Calculated properties

Formula, Symmetry, System, Functional, Remark, Result, observed
TiVO4, "I-4m2, no. 119", -, DFT (PBE), "doubtful: the average over energy may be far from the value at the Fermi level itself, and can even change the other way", density of states within about 0.2 eV of the Fermi level 0.549 states/eV per atom; spin polarisation near the Fermi level 95.45 %, -
thortveitite-type magnesium diarsenate, "C2/m, no. 12", -, PBE+D3(BJ), -, volume 12.2 Å³ per atom, volume = 11.77 Å³/atom (diffraction)
Zr2TiMoSe8, "P2/m, no. 10", uniaxial [010] strain of -3%, PBE+D3(BJ), -, lattice constant a 6.185 Å; lattice constant b 3.444 Å; lattice constant c 12.06 Å; density 6.194 g/cm³; mean distance to the nearest neighbour 2.579 Å; shortest distance from Se to its first shell of neighbours 2.543 Å, -
MnSiSb2, "P3m1, no. 156", under biaxial strain of +1.5% in the (0001) plane, DFT (PBE), -, net magnetic moment 0.87 μB per atom, -
ordered GaTe0.25Se0.75, "P3m1, no. 156", under biaxial strain of -2% in the (0001) plane, PET-MAD-S 1.6+D3(BJ) (machine-learned potential), -, lowest optical phonon at the zone centre (negative if imaginary) 18.15 cm⁻¹, -
HfZr3O8, I-42m, at 12 GPa, r2SCAN meta-GGA, -, lowest optical phonon at the zone centre (negative if imaginary) 117.3 cm⁻¹, -
MgCo6Ge6, "P6/mmm, no. 191", under biaxial strain of +1% in the (10-10) plane, vdW-DF-cx, -, density of states within about 0.4 eV of the Fermi level 0.593 states/eV per atom, -
MgZn3S3Te, P3m1, +1.5% uniaxial strain along [11-20], MACE-MPA-0 (machine-learned potential), -, volume 23.3 Å³ per atom, -
2H-germanium, -, under biaxial strain of +3.6% in the (0001) plane, SevenNet-l3i5 (machine-learned potential), -, volume 25.0 Å³ per atom, unstrained Ge (Fd-3m): volume = 22.63 Å³/atom (diffraction)
ordered Ge0.2Sn0.8S, "I4/mmm, no. 139", -, DFT (PBE), -, volume 24.7 Å³ per atom, -
SrPbTiSnO6, "Pmmm, no. 47", -, r2SCAN meta-GGA, doubtful: it includes the strain energy of another functional's geometry, formation energy -2.55 eV per atom, -
InAgF2Cl2, "P4mm, no. 99", under 3 GPa, DFT (PBE), -, density of states within about 0.2 eV of the Fermi level 0.205 states/eV per atom, -
Sc4AlN5, R-3m, -, PET-OMAD-S (machine-learned potential), -, volume 10.6 Å³ per atom, -
orthorhombic ZnSiN2, Pna21, +2.4% biaxial strain in the (010) plane, r2SCAN meta-GGA, -, longest distance from Si to its first shell of neighbours 1.769 Å; strain normal to the (010) plane -1.506 %, -
molybdenum(IV) telluride, -, "two-dimensional crystal, in-plane ε_xx = ε_yy = +1%", CHGNet 0.3.0 (machine-learned potential), -, "energy relative to the unstrained cell 1.432 meV/atom; mean in-plane stress, positive in tension 0.544 N/m", -
NdIrAuSi3, "P-6m2, no. 187", -, DFT (PBE), -, density 9.738 g/cm³; mean distance to the nearest neighbour 2.657 Å; lattice constant a 5.465 Å; lattice constant c 4.072 Å; mean distance from the Ir site to its 6 nearest neighbours 2.544 Å, -
tantalum(V) oxide, "C2/m, no. 12", -, DFT-LDA, -, shortest distance from Ta to its first shell of neighbours 1.891 Å; longest distance from Ta to its first shell of neighbours 2.152 Å, -
Sn2GeSiO8, Cmm2, -1.5% biaxial strain in the (010) plane, DFT (PBE), -, volume 10.4 Å³ per atom, -
K3W2OBr10, "I4/mmm, no. 139", -, DFT (PBEsol), doubtful, density of states within about 0.4 eV of the Fermi level 0.593 states/eV per atom, -
AsSbSTe2, "R3m, no. 160", under 2 GPa, DFT-LDA, -, volume 24.7 Å³ per atom, -
Ge3Br2I4, "P-3m1, no. 164", under biaxial strain of -1% in the (0001) plane, rev-vdW-DF2, -, volume 33.3 Å³ per atom, -
antimony tritelluride, -, "two-dimensional crystal, -0.8% uniaxial strain along the shortest lattice vector", DFT (PBE), without LO-TO splitting, highest zone-center phonon frequency 171 cm⁻¹, -
Y3ScO6, "R3, no. 146", -, MACE-MPA-0 (machine-learned potential), -, formation energy -3.66 eV per atom, -
BaRbFe4As4, Cmmm, spins alternating (001) planes, DFT (PBE), -, density of states at the Fermi level 0.544 states/eV per atom; largest spin moment on one atom 1.520 μB; energy relative to the ferromagnetic start -53.35 meV per Fe atom, -